Compound  Symmetry  Theory  Remark  Magnetization M [Bohr magnetons per atom]  measured
AuCu3-type ScIn3  Pm-3m  r²SCAN  -  0.00  -
europium diselenide (EuSe2)  Fddd, no. 70  r²SCAN+rVV10  -  2.22  EuSe2 (tetragonal, I4/mcm): saturation moment per atom = 2.333 μB (single crystal, in a saturating field, 2 K, isothermal magnetisation)
ordered Mg0.5Zn0.5S  I-42d, no. 122  HSE  -  0.00  -
BBO (BaB2O4)  Pnnm, no. 58  r²SCAN  -  0.00  -
Ba3CoO5  I4/mcm  r²SCAN+U  -  0.00  -
rock-salt BaTe  Fm-3m  r²SCANh  -  0.00  -
DyPt2Ga  Pnma, no. 62  GGA-PBE  4f moments left out  0.00  -
Na4FeOF4  I4/mmm, no. 139  r²SCAN  -  0.00  -
Na2CoTe2  Ibam, no. 72  r²SCAN+rVV10  -  0.00  -
Li2PdSe2  Immm  r²SCAN  -  0.00  -
Ba3Hf3O6(BO3)2  P-62m, no. 189  GGA-PBE  -  0.00  -
K3GdAs2S8  C2/c, no. 15  r²SCAN+rVV10  the magnetic order is undecided  0.50  -
Gd2In  P63/mmc  r²SCAN  -  5.11  -
TaCo3  R-3m, no. 166  r²SCAN  -  0.47  -
CuZr3S6  Cm  r²SCAN  -  0.00  -
KCdInSb2  I-4m2, no. 119  HSEsol  -  0.00  -